Compound  Symmetry  Method  V/N [A^3/atom]  experiment
AuV3N  Pm-3m, cubic  r2SCAN  12.7  -
SnGa2Y2  Cmmm, orthorhombic  r2SCAN  23.2  -
NiSr7  C2/c, monoclinic  r2SCAN  49.6  -
LaH2At  Pmmn, orthorhombic  r2SCAN  20.0  -
C24H40N2O4  P-1, triclinic  r²SCAN+rVV10  7.9  -
U3CeLi3Se8  R-3m, rhombohedral  r²SCAN+rVV10  25.7  -
Pd4Cu3YO12  Im-3, cubic  r²SCAN+U  10.5  -
C4H4N4Cl2  P21/c, monoclinic  r²SCAN+rVV10  11.3  volume 11.97 Å³/atom (293 K, diffraction)